formula, symmetry, case, functional, remark, result, experiment
Cs7V2F11, I4/mmm, -, r²SCAN+U, -, density 4.77 g/cm³; energy above competing phases 1 meV/atom, -
hexagonal Au3 Yb7, P6_3mc, -, DFT (r2SCAN), -, theoretical band gap 0.00 eV, -
cubic Ac1 Ba2 Bi1 O6, Fm-3m, -, r²SCANh, -, volume 17.9 Å³/atom, -
trigonal Cl7 Fe2, P-31m, -, r²SCAN+rVV10, -, net moment 1.00 μB/atom, -
orthorhombic Cr1 Mn1 O7 Y2, Imma, -, r²SCAN+U, -, largest atomic moment 2.74 μB; magnetisation 0.48 T; lead of parallel spins over the best other order 11 meV per magnetic atom, -
Nb2O3, C2/c, -, DFT (r2SCAN), -, energy of formation -2.43 eV/atom, -
Bi2Ni3Mn2O12, R3, -, DFT (r2SCAN), -, largest atomic moment 2.64 μB; magnetisation 0.46 T; lead of parallel spins over the best other order -20.1 meV per magnetic atom, -
L10 CoPt, P4/mmm, "double counting: fixed, kelvin: 600", PBEsol+DMFT at 600 K with a fixed double counting, -, "magnetic ions' share of the states at the poorer edge of the gap by DMFT, taken as 0 if there is no gap or a wide band sets it 0.0 %; mean lasting moment of the Co atoms by DMFT 1.4 μB", -
CsIOCl2, Pba2, -, r²SCAN+rVV10, -, net moment 0.00 μB/atom, -
NaLaOsH6, F-43m, -, G0W0 with spin-orbit coupling, -, theoretical band gap 3.86 eV, -
cubic Fe1 Ru4 Si3, Im-3m, -, r²SCAN+rVV10, -, largest atomic moment 3.16 μB; magnetisation 0.00 T; size of the spin polarisation at Fermi level 0.0 %; lead of parallel spins over the best other order -221 meV per magnetic atom, -
SrCuTeF, P4/nmm, -, r²SCANh, -, energy of formation -2.18 eV/atom, -
monoclinic H2 Mn3 O6, C2/m, -, r²SCAN+U+rVV10, -, density 4.50 g/cm³; energy above competing phases 12 meV/atom, -
tetragonal Au2 In2 Mg3, I4/mmm, -, DFT-PBE, -, density 7.81 g/cm³; cohesive energy 2.55 eV/atom; states at Fermi level 0.37 per eV per atom, -
monoclinic Rb3(OH)3·2H2O, Pm, -, DFT-PBEsol, -, energy of formation -1.30 eV/atom, -
Cs3Bi, Fm-3m, -, hybrid DFT (HSE06), -, energy of formation -0.37 eV/atom, -
hexagonal PtB (platinum monoboride), P6_3/mmc, -, DFT-PBE, -, shear modulus 47 GPa; Young's modulus 132 GPa, -
As2O3, P2/c, -, r²SCAN+D4, -, density 4.67 g/cm³; energy above competing phases 269 meV/atom, "As2O3 (arsenolite (cubic), Fd-3m): density = 3.865 g/cm³ (298 K)"
NaMnVO4, Cmcm, -, r²SCAN+U, -, largest atomic moment 4.15 μB; magnetisation 0.00 T; lead of parallel spins over the best other order -4 meV per magnetic atom, -
KBa2InTe4, I-42m, -, DFT-PBE, -, energy of formation -1.21 eV/atom, -
CeSn3, Pm-3m, -, DFT (r2SCAN), -, volume 26.3 Å³/atom, volume = 26.14 Å³/atom (diffraction)
Cu2BeSiSe4, Pmn21, -, hybrid DFT (HSE06), -, theoretical least direct gap 1.92 eV, -
orthorhombic Ba1 Co1 O2, Imma, -, DFT (r2SCAN), -, largest atomic moment 2.22 μB; magnetisation 0.00 T; size of the spin polarisation at Fermi level 0.0 %; lead of parallel spins over the best other order -172.7 meV per magnetic atom, -
Tl2HfO2F2, I4/mmm, -, hybrid DFT (HSE06), -, energy of formation -2.52 eV/atom, -
tetragonal Mg1 O3 V1, I4_1/amd, -, r²SCAN+U, the magnetic order is undecided, largest atomic moment 0.73 μB; magnetisation 0.17 T; lead of parallel spins over the best other order 0.0 meV per magnetic atom, -
trigonal I2 Ir1 La2, P-3m1, -, vdW-DF-cx, -, energy of formation -1.15 eV/atom, -
monoclinic Eu1 O8 P2 Si1, C2/m, -, DFT-PBEsol, -, "energy to lift an f electron into the empty bands, in the Hubbard-I limit 3.7 eV", -
tetragonal Gd1 O4 Sr1 V1, I4mm, -, DFT (r2SCAN), -, density 6.65 g/cm³; energy above competing phases 24 meV/atom; cohesive energy 6.29 eV/atom; states at Fermi level 0.13 per eV per atom, -
cubic ScSi (scandium monosilicide), Pm-3m, -, DFT-PBE, -, energy of formation -0.41 eV/atom, -
orthorhombic Ba2 K1 La1 S4, Cmmm, -, r²SCAN+rVV10, -, density 3.91 g/cm³; energy above competing phases 7 meV/atom; cohesive energy 5.06 eV/atom, -
Co2Be7Si2, Cm, -, DFT-PBE, -, net moment 0.00 μB/atom, -
monoclinic Fe3 Mo2 O18 V3, P2_1/m, -, r²SCAN+U, -, theoretical least direct gap 2.30 eV, -